r²SCAN+rVV10 run on Gd2SnI2 in #166, temperature: 300 (remark: without scattering by spins) finished: lattice thermal conductivity in r2SCAN with dispersion forces at 300 K in the best direction = 4.9 W/(m K), mean lattice thermal conductivity with one isotope of each element at 300 K by the Boltzmann equation in r2SCAN = 3.57 W/(m K), lattice thermal conductivity along a at 300 K by the Boltzmann equation in r2SCAN = 4.90 W/(m K), lattice thermal conductivity along b at 300 K by the Boltzmann equation in r2SCAN = 4.90 W/(m K), lattice thermal conductivity along c at 300 K by the Boltzmann equation in r2SCAN = 0.80 W/(m K)
DFT (r2SCAN) run on Mn2CrSbO6 in #14 finished: volume = 11 Å³/atom; vs measured: volume 10.63 Å³/atom (300 K, diffraction)
r²SCAN+U run on SrCaMnO4 in #107, (100) surface finished: surface energy = 1.3 J/m2
HSE06 with spin-orbit coupling run on MgZn2Te3 in #9 finished: share of Rashba's pattern in the conduction edge's spins in HSE06 = 0.00 %, valley splitting of the valence edge in HSE06 = 0.000 meV, excess of the least direct gap over the band gap with spin-orbit coupling in HSE06 = 0.00 eV